With B3LYP, we obtain for monoclinic Ba₂SrTi₃O₉ in Pm, no. 6 ((001)-plane biaxial strain: +1.2%) a calculated lowest direct bandgap of 4.043 eV. Calculations on orthorhombic Mo₃ReS₈ in Pmm2, no. 25 (+1% [100] uniaxial strain, lateral dimensions fixed) with PBE+D3(BJ) yield a calculated E_gap of 0.00 eV. With LDA, we obtain for hexagonal CdTe a calculated E_gap of 0.75 eV. Experiment gives CdTe (P63mc) a band gap of 1.47 eV (film, UV-Vis absorption). With HSE06, we obtain for rhombohedral CdCu₃SnSiO₈ in R3m, no. 160 ((0001)-plane biaxial strain: -1%) a maximum local spin moment of 0.752 μ_B. Calculations on monoclinic LiLa₂RuO₆ in P2₁/c, no. 14 ((100)-plane biaxial strain: -1.5%) with PET-OMat-S (machine-learned potential) (remark: not the ground state) yield an elastic strain energy of 3.245 meV atom⁻¹ and an average in-plane stress (tensile positive) of -2.783 GPa. With SevenNet-l3i5 (machine-learned potential), we obtain for orthorhombic ordered Ta₀.₇₅Nb₀.₂₅C in Cmmm, no. 65 an energy relative to the ordered I4/mmm structure of 0.640 meV atom⁻¹. Calculations on trigonal Pd₂In₃ in P3̄m1, no. 164 with PBE yield a crystallographic density D_x of 8.932 g/cm3, a nearest-neighbor distance averaged over all atoms of 2.786 Å, a length of lattice vector a of 4.616 Å, a unit cell dimension c of 5.615 Å and a mean distance d_avg of the 11 nearest atoms from the Pd site of 2.922 Å. When Pd2In3 (P-3m1) is measured, a = 4.52, c = 5.49 Å (D5_13). Calculations on TaRu2Co in P4/mmm with PBEsol yield a length of lattice vector a of 3.772 Å, a unit cell dimension c of 3.781 Å, a crystallographic density D_x of 13.64 g/cm3 and a nearest-neighbor distance averaged over all atoms of 2.667 Å. Calculations on monoclinic ordered ZrSe₁.₅S₀.₅ in Cm, no. 8 with LDA yield a formation enthalpy of -1.53 eV per atom. Calculations on antiperovskite Gd₃AlC with PET-OMat-S (machine-learned potential) yield an average volume per atom of 24.0 Å³ per atom. Calculations on hexagonal NbP in P6̄m2, no. 187 with optB88-vdW yield a lowest Γ-point phonon frequency excluding acoustic modes (imaginary reported as negative) of 316.9 1/cm. Calculations on rhombohedral Ag in R3̄m, no. 166 with AM05 yield a DOS within ~0.2 eV of E_F of 0.275 states/eV per atom and a mean Fermi velocity ⟨v_F⟩ of 12.94 10⁵ m/s. With vdW-DF-cx, we obtain for HfAl in P-6m2 an average volume per atom of 19.3 Å³ per atom. Calculations on Na2H2OS in Pm with PBE yield a formation enthalpy of -0.97 eV per atom. Calculations on hexagonal HfW₂MoS₈ in P6̄m2, no. 187 with PBE+D3(BJ) yield a DOS within ~0.4 eV of E_F of 0.103 states/eV per atom. With PBE+U, we obtain for orthorhombic K₂Mn₂F₇ in Imma, no. 74 a formation enthalpy of -3.00 eV per atom. Calculations on monoclinic AgHgAsS₃ in Cc, no. 9 (+1.6% biaxial (010) strain at constant perpendicular cell length) with LDA yield a calculated lowest direct bandgap of 1.268 eV. Experiment gives unstrained AgHgAsS3 (Cc) an optical gap of 1.9 eV (at an unstated temperature). With LDA, we obtain for cubic CsF in F4̄3m, no. 216 a shear modulus (VRH average) of 1.50 GPa, an E_VRH of 4.40 GPa, an energy difference ΔE vs. the rock salt (B1) structure of 109.0 meV atom⁻¹, a ν_H of 0.466 and a longitudinal wave speed c_L in a polycrystal of 2.459 km s⁻¹. As measured, CsF (NaCl structure, Fm-3m) has a shear modulus of 9.61 GPa (polycrystal, 298 K, Voigt-Reuss-Hill average of single-crystal constants, from single-crystal elastic constants), a Young's modulus of 25.41 GPa (polycrystal, 298 K, Voigt-Reuss-Hill average of single-crystal constants, from single-crystal elastic constants) and a Poisson's ratio of 0.323 (polycrystal, 298 K, Voigt-Reuss-Hill average of single-crystal constants, from single-crystal elastic constants). Calculations on BaNCTeCl in P21/m (+2.4% biaxial strain in the (100) plane) with PW91 yield an electron band mass of 1.59 m0. With r²SCAN, we obtain for Pb3Hg2S5 in C2/m a formation enthalpy of -0.41 eV per atom. Calculations on GaAlSb2 in Ima2 with LDA yield a harmonic average of the effective mass of holes over crystal directions of 0.086 m0 and an energy relative to the ordered P4̄m2 structure of -0.397 meV atom⁻¹. Calculations on rhombohedral AlBSb₂ in R3m, no. 160 with LDA (remark: doubtful: the gap is so narrow that the bands may be crossed or inverted) yield a calculated lowest direct bandgap of 0.043 eV. Calculations on cubic Sr₂TiSnO₆ in Fm3̄m, no. 225 with PBE (remark: doubtful) yield a harmonic average of the effective mass of holes over crystal directions of 1.125 m0. With PET-MAD-S 1.6 (machine-learned potential), we obtain for trigonal Ti₃Nb₃Al₂C₄ in P3m1, no. 156 (remark: without LO-TO splitting) a highest phonon wavenumber at q = 0 (without LO–TO splitting) of 666 1/cm.